Crystal, Symmetry, Functional, Remark, Formation energy [eV/atom], experiment
La3O2S, P-3m1, PBEsol, -, -2.66, -
Cu1 Fe1 Ni2, "P4/mmm, no. 123", TM, -, -0.01, -
alpha-VIr, Cmmm, PET-OMAD-S (machine-learned potential), -, -0.52, -
Mg5 S2 Te4 Zn1, "P3m1, no. 156", r²SCAN+SOC, -, -1.11, -
spinel cadmium aluminate, "Fd-3m, no. 227", PBEsol, -, -2.54, "formation enthalpy = -1917 kJ/mol (298 K, Kubaschewski's thermochemical tables)"
Au1 Nb2, "I4/mcm, no. 140", PET-OMat-S (machine-learned potential), -, 0.11, -
Cl5 Na2 Sc1, "P4/mmm, no. 123", r²SCAN+D3(BJ)-ATM+SOC, -, -2.14, -
Al4 Lu1 S8 Sc1, "C2/m, no. 12", HSE06, -, -1.36, -
Mg1 N1 Y3, "Pm-3m, no. 221", r2SCAN, -, -0.87, -
C2 Hf1 Si1, "Pmn21, no. 31", BLYP, doubtful: it includes the strain energy of another functional's geometry, -0.24, -
TiBr2Cl, P1, r2SCAN, doubtful: it includes the strain energy of another functional's geometry, -1.69, -
KTaN2, I-42d, WC, -, -1.22, -
Al3 Ta1 Ti2, "Cmmm, no. 65", OFR2, -, -0.38, -
Al1 C2 Ge1 Ti4, "P-6m2, no. 187", SCAN, doubtful: it includes the strain energy of another functional's geometry, -0.89, -
Sc4C3, I-43d, PET-OMat-S (machine-learned potential), -, -0.52, -
As1 Se1 Tl1 Zn1, "R3m, no. 160", r2SCAN, -, -0.32, -